[r²SCAN] Ti₃Zn (I4/mmm, tetragonal): volume = 16.1 Å³/atom
[PET-OMat-S (machine-learned potential)] C₄Cr₂TaW (C2/m, monoclinic): volume = 9.9 Å³/atom
[r2SCAN+D3(BJ)] tantalum disulfide (R3̄m, rhombohedral), -1% [112̄0] uniaxial strain: volume = 19.6 Å³/atom; vs experiment: unstrained TaS2 (Fmm2): volume = 35.06 Å³/atom (diffraction)
[EAM (force field)] Mo₂NiW₃ (Amm2, orthorhombic), at p = 8 GPa: volume = 14.9 Å³/atom
[HSE06] CaCoPtSi₂ (I4̄m2, tetragonal) (remark: doubtful): volume = 16.7 Å³/atom
[PBEsol] Ag₄CSSr (P6̄m2, hexagonal): volume = 20.3 Å³/atom
[PBEsol] Au₂V (Cmcm, orthorhombic), (010)-plane biaxial strain: +2.4%: volume = 16.5 Å³/atom; vs experiment: unstrained Au2V (Cmcm): volume = 15.93 Å³/atom (diffraction)
[r2SCAN+D3(BJ)] AgBr₆Pd (C2/m, monoclinic), (001)-plane biaxial strain: +1%: volume = 28.9 Å³/atom
[PBEsol] GeIr₂Mn (Fm3̄m, cubic): volume = 13.9 Å³/atom
[r2SCAN+D3(BJ)] LaIBr (P21/m): volume = 37.0 Å³/atom
[PBEsol] SiSn (P3m1, trigonal): volume = 26.9 Å³/atom
[HSE06] PbU (Pm3̄m, cubic): volume = 27.8 Å³/atom; vs experiment: PbU (I41/amd): volume = 27.57 Å³/atom (diffraction)
[rVV10] C₇H₅F₂NO (P2₁, monoclinic), at p = 6 GPa: volume = 8.0 Å³/atom; vs experiment: C7H5F2NO (P21) at ambient pressure: volume = 10.34 Å³/atom (123 K, diffraction)
[r2SCAN+rVV10] Br₄NbOTl (C2, monoclinic), (010)-plane biaxial strain: +1.6%: volume = 27.8 Å³/atom
[PBEsol] cubic titanium disulfide, (110)-plane biaxial strain: -1%: volume = 18.2 Å³/atom; vs experiment: unstrained TiS2 (C2/m): volume = 39.12 Å³/atom (diffraction)
[PBEsol] HfMn₂O₈Te (Cmmm, orthorhombic), non-spin-polarized: volume = 10.8 Å³/atom
[PBEsol] In₂SeSn (Fdd2, orthorhombic): volume = 32.3 Å³/atom
[PET-OMat-S (machine-learned potential)] chromium diarsenide (Pa3̄, cubic): volume = 19.0 Å³/atom
[LDA] S (C2/c), at 6 GPa: volume = 18.0 Å³/atom; vs experiment: S (C2/c) at ambient pressure: volume = 24.55 Å³/atom (163 K, diffraction)
[r2SCAN+rVV10] ReSe₄V (Cm, monoclinic), at p = 6 GPa: volume = 18.4 Å³/atom
[PBEsol] Ba2Mg4GaSn3 (P-4m2), +1% uniaxial strain along [001]: volume = 27.7 Å³/atom
[r2SCAN+D3(BJ)] HfPt₃Se₆Te₂ (P3m1, trigonal): volume = 23.2 Å³/atom
[HSE06] Ag₄Ba₂InSi₃ (P4̄m2, tetragonal): volume = 23.2 Å³/atom
[r²SCAN] Co₃Pd₅ (P4/mmm, tetragonal), (001)-plane biaxial strain: +1.5%: volume = 13.8 Å³/atom